{"compound": "ZnSn5O6", "space_group": "Cm", "method": "MACE-MPA-0 (machine-learned potential)", "remark": "without LO-TO splitting", "highest-frequency Γ mode without LO–TO splitting [1/cm]": 473}
{"compound": "FeSi-type ruthenium monosilicide", "method": "PBE", "remark": "without LO-TO splitting", "highest-frequency Γ mode without LO–TO splitting [1/cm]": 434}
{"compound": "SnGeSi2O8", "space_group": "Immm", "system": "+1.5% shear deformation between [001] and [100]", "method": "PBEsol", "remark": "without LO-TO splitting", "highest-frequency Γ mode without LO–TO splitting [1/cm]": 878}
{"compound": "ordered W0.5Mo0.5Co3", "space_group": "P-6m2", "method": "EAM (force field)", "remark": "without LO-TO splitting", "highest-frequency Γ mode without LO–TO splitting [1/cm]": 293}
{"compound": "rock-salt LiCl", "space_group": "Fm-3m", "system": "-2% biaxial strain in the (001) plane", "method": "PBE+D3(BJ)", "remark": "without LO-TO splitting", "highest-frequency Γ mode without LO–TO splitting [1/cm]": 274, "expt.": "LiCl (Fm-3m): highest zone-centre phonon = 201 cm⁻¹ (film, far-infrared transmission)"}
{"compound": "orthorhombic nickel germanide", "method": "PBE", "remark": "without LO-TO splitting", "highest-frequency Γ mode without LO–TO splitting [1/cm]": 261}
{"compound": "CrWSb2", "space_group": "P-3m1", "method": "MACE-MPA-0 (machine-learned potential)", "remark": "doubtful: it relaxed to a cell whose proportions differ from the given one's by over 8%; without LO-TO splitting", "highest-frequency Γ mode without LO–TO splitting [1/cm]": 219}
{"compound": "Sn2Cu3Au3", "space_group": "Amm2", "method": "PET-OMat-S (machine-learned potential)", "remark": "without LO-TO splitting", "highest-frequency Γ mode without LO–TO splitting [1/cm]": 172}
{"compound": "TiTaN2", "space_group": "P4/mmm", "system": "(001) in-plane biaxial strain of +2.4%", "method": "CHGNet 0.3.0 (machine-learned potential)", "remark": "without LO-TO splitting", "highest-frequency Γ mode without LO–TO splitting [1/cm]": 328}
{"compound": "In2Ga3AlSb6", "space_group": "P3m1", "method": "PBEsol", "remark": "without LO-TO splitting", "highest-frequency Γ mode without LO–TO splitting [1/cm]": 314}
{"compound": "GeSc2STe3", "space_group": "Imm2", "method": "SevenNet-0 (machine-learned potential)", "remark": "doubtful: it relaxed to a cell whose proportions differ from the given one's by over 8%; without LO-TO splitting", "highest-frequency Γ mode without LO–TO splitting [1/cm]": 292}
{"compound": "ordered Ta0.5Nb0.5P", "space_group": "P-6", "method": "PET-OMAD-S (machine-learned potential)", "remark": "without LO-TO splitting", "highest-frequency Γ mode without LO–TO splitting [1/cm]": 419}
{"compound": "silicon carbide", "space_group": "P63/mmc", "system": "+2% uniaxial deformation along [11-20], cell otherwise fixed", "method": "CHGNet 0.3.0 (machine-learned potential)", "remark": "without LO-TO splitting", "highest-frequency Γ mode without LO–TO splitting [1/cm]": 666, "expt.": "unstrained SiC (3-layer polytype, F-43m): highest zone-centre phonon = 795 cm⁻¹ (Raman)"}
{"compound": "Hf3WO8", "space_group": "P2/m", "method": "PET-OMat-S (machine-learned potential)", "remark": "without LO-TO splitting", "highest-frequency Γ mode without LO–TO splitting [1/cm]": 765}
{"compound": "TaNb", "space_group": "Pm-3m", "method": "PBE", "remark": "without LO-TO splitting", "highest-frequency Γ mode without LO–TO splitting [1/cm]": 191}
{"compound": "TaNaS3", "space_group": "R3c", "method": "PBE", "remark": "without LO-TO splitting", "highest-frequency Γ mode without LO–TO splitting [1/cm]": 459}
{"compound": "PbCd3Se4", "space_group": "Pm-3m", "method": "PET-OMat-S (machine-learned potential)", "remark": "without LO-TO splitting", "highest-frequency Γ mode without LO–TO splitting [1/cm]": 134}
{"compound": "MgSiO3", "space_group": "C2/m", "system": "+3% biaxial strain in the (100) plane, other dimensions held", "method": "LDA", "remark": "without LO-TO splitting", "highest-frequency Γ mode without LO–TO splitting [1/cm]": 991, "expt.": "unstrained MgSiO3 (R-3): highest zone-centre phonon = 802 cm⁻¹ (powder, 293 K, Raman spectroscopy)"}
{"compound": "PdMo3", "space_group": "Pm-3m", "method": "EAM (force field)", "remark": "without LO-TO splitting", "highest-frequency Γ mode without LO–TO splitting [1/cm]": 197}
{"compound": "wurtzite zinc sulphide", "space_group": "P63mc", "method": "Stillinger-Weber (force field)", "remark": "without LO-TO splitting", "highest-frequency Γ mode without LO–TO splitting [1/cm]": 473, "expt.": "ZnS (F-43m): highest zone-centre phonon = 276.9 cm⁻¹ (inelastic neutron scattering at room temperature)"}
{"compound": "HfSSe", "space_group": "P3m1", "system": "+4.5% uniaxial strain along [0001], other dimensions held", "method": "PBE+D3(BJ)", "remark": "without LO-TO splitting", "highest-frequency Γ mode without LO–TO splitting [1/cm]": 302}
{"compound": "hcp niobium metal", "space_group": "P63/mmc", "method": "ADP (force field)", "remark": "doubtful: it relaxed to a cell whose proportions differ from the given one's by over 8%; without LO-TO splitting", "highest-frequency Γ mode without LO–TO splitting [1/cm]": 235}
{"compound": "Zn3Sn2SSe4", "space_group": "Cm", "method": "MACE-MPA-0 (machine-learned potential)", "remark": "without LO-TO splitting", "highest-frequency Γ mode without LO–TO splitting [1/cm]": 267}
{"compound": "ZrVCo4Si4", "space_group": "C2/m", "method": "PET-OMat-S (machine-learned potential)", "remark": "without LO-TO splitting", "highest-frequency Γ mode without LO–TO splitting [1/cm]": 516}